According to MACE-MPA-0+D3(BJ) (machine-learned potential), BeCd3S4 [P-43m, #215] has a volume of 21.8 Å³ per atom.

At the HSE level, La2Zn3InAl4 [Amm2] shows a volume of 21.0 Å³ per atom.

According to TPSS, elpasolite Cs2KScCl6 has a volume of 34.2 Å³ per atom.

According to HSE, Sc4InSnC2 [P-6m2, #187] has a volume of 18.3 Å³ per atom.

According to SOGGA, Cu3Y3SeS5 [P31m, #157] has a volume of 22.2 Å³ per atom.

At the GGA-PBEsol level, CuSn2 [Fm-3m, #225] shows a volume of 21.7 Å³ per atom.

At the HISS level, WZnAl2 [I-4m2, #119] shows a volume of 14.4 Å³ per atom.

At the r²SCAN level, NiZrO3 [R-3, #148] shows a volume of 11.4 Å³ per atom.

According to GGA-PBEsol, wurtzite indium arsenide ((0001) plane strained biaxially by -3%) has a volume of 27.1 Å³ per atom. As measured, unstrained InAs (F-43m) has a volume of 27.79 Å³/atom (diffraction).

According to GGA-PBEsol, Ba4TeSeH4 [Cmmm, #65] has a volume of 24.5 Å³ per atom.

According to SCAN+rVV10, Sc2InAlN4 [P3m1, #156] has a volume of 13.6 Å³ per atom.

According to r²SCAN, RbLuO2 [P6_3/mmc, #194] has a volume of 16.3 Å³ per atom. Experimentally, RbLuO2 (R-3m) has a volume of 15.98 Å³/atom (diffraction).